Q: What does HSE06 give for monoclinic Na2CdO2 (C2)?
A: The calculated least direct gap is 2.27 eV.

Task: estimate the HSE06 result for BaCd2(PO4)2 (R-3).
Answer: calculated least direct gap 4.48 eV

Q: What does r2SCANh give for orthorhombic Li4Ba3Ti2N6 (Pnnm)?
A: The calculated least direct gap is 2.57 eV, the density is 4.06 g/cm³ and the energy above competing phases is 124 meV/atom.

Q: What does r2SCAN give for orthorhombic RbCuF4 (Pmmn)?
A: The calculated least direct gap is 1.23 eV.

Task: estimate the HSE06 result for Sr2LaTaO6 (I4/m).
Answer: calculated least direct gap 5.35 eV

Q: What does HSE06 give for orthorhombic Cs2CuSb (Cmcm)?
A: The calculated least direct gap is 1.78 eV, the density is 4.54 g/cm³ and the energy above competing phases is -31 meV/atom.

Experiment gives GeP (C2/m) a band gap of 0.9 eV.
Task: estimate the HSE06 result for monoclinic GeP (C2/m).
Answer: calculated least direct gap 1.73 eV

Task: estimate the HSEsol result for Na2PtS2 (Cmc21).
Answer: calculated least direct gap 2.80 eV, density 5.15 g/cm³ and energy above competing phases -36 meV/atom

Task: estimate the HSE06 result for TlRhF4 (C2/c).
Answer: calculated least direct gap 2.76 eV

Task: estimate the PBE result for tetragonal Ag2BaO4 (I4_1/a).
Answer: calculated least direct gap 1.08 eV

Task: estimate the HSE06 result for hexagonal LiSnN (P6_3mc).
Answer: calculated least direct gap 2.34 eV

Task: estimate the HSE06 result for triclinic RbTlAg2I6 (P1).
Answer: calculated least direct gap 1.70 eV